DFT results

Compound	Space group	Case	Method	Remark	Result	experiment
CaLaAu4	Imm2	-	rMS-RPBEl	-	average DOS within approximately ±0.2 eV of the Fermi level 0.542 states/eV per atom	-
NiCu3	Pm-3m	on the lattice of NiPt3	MN15-L	doubtful	average DOS within approximately ±0.2 eV of the Fermi level 0.601 states/eV per atom; average electron speed at the Fermi level 3.778 10⁵ m/s	-
Pt5Pd3	R-3m, rhombohedral	-	optB88-vdW	-	average DOS within approximately ±0.2 eV of the Fermi level 1.908 states/eV per atom	-
Ta4Mo3	P6/mmm, hexagonal	-	MS1	-	average DOS within approximately ±0.2 eV of the Fermi level 0.887 states/eV per atom	-
Nb2WAu2	I4/mmm	-	r²SCAN-L	-	average DOS within approximately ±0.2 eV of the Fermi level 0.569 states/eV per atom	-
TaZnGa2	P4/mmm, tetragonal	-	HSE06 hybrid DFT	-	average DOS within approximately ±0.2 eV of the Fermi level 0.425 states/eV per atom; average electron speed at the Fermi level 6.880 10⁵ m/s	-
MgScPt	Cmcm, orthorhombic	-3% isotropic strain within the (001) plane	DFT (PBEsol)	-	average DOS within approximately ±0.2 eV of the Fermi level 0.625 states/eV per atom; energy difference ΔE with respect to the unstrained lattice 19.25 meV atom⁻¹; average in-plane normal stress (+ tensile, − compressive) -5.609 GPa	-
TiWAl	Cmcm, orthorhombic	-	HSE06 hybrid DFT	-	average DOS within approximately ±0.2 eV of the Fermi level 0.451 states/eV per atom	-
YNiHgGe2	I-4m2, tetragonal	+0.75% isotropic strain within the (001) plane	WC	-	average DOS within approximately ±0.2 eV of the Fermi level 0.269 states/eV per atom	-
D019 Fe3Ga	P6_3/mmc, hexagonal	+1.6% biaxial strain in (10-10), no Poisson relaxation	optB86b-vdW	-	average DOS within approximately ±0.2 eV of the Fermi level 0.705 states/eV per atom; DOS spin polarization near EF -10.59 %; largest atomic spin magnetic moment 2.218 Bohr magnetons	unstrained Fe3Ga (Fm-3m): ordered moment 1.7 μB (for Fe)
LaTi2Zn4	I4/mmm, tetragonal	-	SCAN	-	average DOS within approximately ±0.2 eV of the Fermi level 0.613 states/eV per atom	-
Hf2WSn3	R-3m, rhombohedral	-	DFT (PBEsol)	-	average DOS within approximately ±0.2 eV of the Fermi level 0.971 states/eV per atom; isotropic shear modulus μ (Hill approximation) 26.40 GPa; E_VRH 73.84 GPa; second-order elastic constant C11 141.6 GPa; second-order elastic constant C12 104.9 GPa; second-order elastic constant C13 95.05 GPa	-
YHf2N3	P-3m1	+2% uniaxial strain along [0001], other dimensions held	DFT-LDA	-	average DOS within approximately ±0.2 eV of the Fermi level 0.264 states/eV per atom	-
Ni3Ag2Bi	P-6m2	-	DFT-LDA	-	average DOS within approximately ±0.2 eV of the Fermi level 0.825 states/eV per atom	-
Ba2AgMg	Amm2	-	DFT (PBEsol)	-	average DOS within approximately ±0.2 eV of the Fermi level 0.775 states/eV per atom; average electron speed at the Fermi level 3.425 10⁵ m/s; isotropic shear modulus μ (Hill approximation) 8.12 GPa; E_VRH 21.26 GPa; polycrystalline Poisson's ratio ν (Hill average) 0.309; vL (polycrystal) 2.567 km/s	-
Mg4RhNi	P4/mmm	-	r2SCAN meta-GGA	doubtful	average DOS within approximately ±0.2 eV of the Fermi level 0.374 states/eV per atom	-